PBE predicts that SnCSi₆ in P-42m (-1% biaxial strain in the (001) plane) has an energy difference ΔE with respect to the unstrained lattice of 2.011 meV per atom and a ⟨σ_∥⟩ (tension positive) of -1.643 GPa.
PET-OMat-S (machine-learned potential) gives BaCuB2O5 in C2 (+4.5% biaxial strain in the (001) plane, other dimensions held) an energy difference ΔE with respect to the unstrained lattice of 25.83 meV per atom and a ⟨σ_∥⟩ (tension positive) of 6.211 GPa.
LDA predicts that TiNiGeSi in Pm has a calculated band gap of 0.00 eV.
LDA predicts that HfTi₂Cr₂N₅ in R3m has a net spin moment of 0.41 μB/atom.
PBE predicts that AuScSn2O6 in Pmm2 (remark: doubtful) has a hole conductivity effective mass (directional harmonic mean) of 2.135 m_e.
PBE gives MgSn3O4 in Cm an arithmetic mean of the Voigt and Reuss shear moduli of 17.85 GPa, a Young's modulus E in the Hill approximation of 44.12 GPa, a Poisson's ratio (Voigt–Reuss–Hill average) of 0.236, a speed of sound (longitudinal, polycrystalline) of 3.191 km s⁻¹ and a transverse sound velocity v_t of the polycrystalline aggregate of 1.876 km s⁻¹.
PBE+U gives LiCo₂Al₃O₈ in R3m a lattice constant a of 5.740 Å and a c lattice constant of 14.04 Å.
PBE predicts that NbAg in Pmma has a volume per atom of 17.6 Å3/atom.
SevenNet-l3i5 (machine-learned potential) predicts that ordered CuIn₀.₅Ga₀.₅Se₂ in I-4 has a formation energy of -0.46 eV atom⁻¹.
rev-vdW-DF2 gives Co₂PCl in R3m (at 4 GPa) a net spin moment of 0.35 μB/atom.
PBE gives L12 Pd₃Fe a Debye temperature from elastic constants of 343.1 K.
GFN1-xTB (tight binding) predicts that a sheet of MoSe2 (+1% biaxial strain in its plane) (remark: without LO-TO splitting) has a highest Γ-point phonon frequency of 298 cm^-1.
MACE-MPA-0 (machine-learned potential) predicts that Ga4C in R-3m (+0.5% biaxial strain in the (0001) plane) has a volume per atom of 19.6 Å3/atom.
rigid-ion Morse (force field) gives ordered Mg₀.₂₅Zn₀.₇₅O in Pmc2₁ (Pmc21 order with 42% unlike pairs) an energy relative to the ordered Pmn21 structure of -0.219 meV per atom.
SevenNet-0 (machine-learned potential) predicts that Zn2SnGeO6 in R3 has an arithmetic mean of the Voigt and Reuss shear moduli of 74.88 GPa, a Young's modulus E in the Hill approximation of 197.7 GPa, a c11 of 312.9 GPa, a c12 of 153.6 GPa, a c13 of 118.6 GPa and a c33 of 257.5 GPa.
PBE gives Nd₂PdO₄ in I4/mmm a maximum spin magnetic moment on a single atom of 2.911 μ_B.
PBEsol gives RuAg in Cmmm (at 6 GPa) a maximum distance from Ru to its first-shell neighbors of 2.740 Å and a relative change in volume ΔV/V_0 of -2.849 %.
PBEsol gives TiWO₅ in I4mm (on the lattice of HfWO5) (remark: doubtful) a hole conductivity effective mass (directional harmonic mean) of 1.505 m_e.
LDA gives Ni (nickel) a near-Fermi-level density of states (DOS, window half-width ≈ 0.2 eV) of 1.787 states/eV per atom, an average v_F of 2.679 10⁵ m/s, a spin polarisation in the vicinity of the Fermi level of -79.10 % and a maximum spin magnetic moment on a single atom of 0.629 μ_B. When it is measured, the ordered moment is 0.6 μB (for Ni, reduced to saturation at 0 K).
PBEsol gives ZrTaGe₂ in P4/mmm a volume per atom of 18.6 Å3/atom.
r2SCAN gives Ti₄VN₅ in R-3m a formation energy of -1.82 eV atom⁻¹.
SCAN gives SnZrO3 in Pm-3m (on the lattice of PbZrO3) a B_0 of 169 GPa.
PBE predicts that Pb₂CGe in Cm has a formation energy of 0.88 eV atom⁻¹.
PBEsol predicts that Pb4Zr2Sb2O13 in Imm2 (-2.4% uniaxial strain along [100]) has a CBM effective mass of 0.35 m_e.
r2SCAN gives Ge₂Sb₂S₅ in Cm a formation energy of -0.20 eV atom⁻¹.
CHGNet 0.3.0 (machine-learned potential) gives chalcopyrite silver selenogallate in I-42d (-2.4% biaxial strain in the (001) plane) (remark: without LO-TO splitting) a highest Γ-point phonon frequency of 202 cm^-1. As measured, unstrained AgGaSe2 (I-42d) has a highest zone-centre phonon of 252 cm⁻¹ (by infrared spectroscopy).
GW (G₀W₀@PBE) predicts that cubic BAs in F-43m has a calculated band gap of 1.78 eV. Experimentally, it has a band gap of 1.82 eV (cubic (zinc blende), single crystal, 300 K, UV-visible absorption).
PBE gives Ba₂CaWO₆ (barium calcium tungsten oxide) in I4/m a calculated band gap of 2.97 eV. As measured, Ba2CaWO6 (I4/m) has an optical gap of 3.6 eV (at room temperature, from the onset of optical absorption).
PBE predicts that ScNbB₄ in Pmmm has a near-Fermi-level density of states (DOS, window half-width ≈ 0.2 eV) of 0.122 states/eV per atom.
PBE gives CaMnOS in Pmmm a volume per atom of 17.6 Å3/atom.
EAM (force field) gives TaW6Mo in R-3m (+6.75% shear strain between [0001] and [1-100]) an energy difference ΔE with respect to the unstrained lattice of 31.64 meV per atom and a τ_shear of 9.282 GPa.
PBE predicts that Pb₂RuSnO₆ in P4/mmm (remark: doubtful) has a maximum spin magnetic moment on a single atom of 0.833 μ_B.